fcc argon, at 3 GPa; r²SCAN+D3(BJ); volume 27.2 Å³/atom
LiH4PCO3 (space group P21/c), +2.4% uniaxial strain along [010]; rVV10; volume 9.9 Å³/atom; vs measured: unstrained LiH4PCO3 (P21/c): volume 9.95 Å³/atom (85 K, diffraction)
V8Pt (space group I4/mmm); rMS-RPBEl; volume 13.5 Å³/atom
Pt3 Ti2 W1 (space group P3m1, trigonal), at 12 GPa; r²SCAN (remark: doubtful); volume 14.9 Å³/atom
C2H6Br5SeTa (space group Cmc21, orthorhombic); r²SCAN+D3(BJ); volume 19.8 Å³/atom
Ca1 Co4 Mg1 (space group F-43m, cubic), -0.75% uniaxial strain along [001]; PBEsol; volume 13.8 Å³/atom
As1 Ni6 Ti1 (space group P4/mmm, tetragonal); SG4; volume 11.2 Å³/atom
Al1 Ga3 Se1 Te3 (space group Cm, monoclinic), +1% biaxial strain in the (001) plane; rev-vdW-DF2; volume 29.7 Å³/atom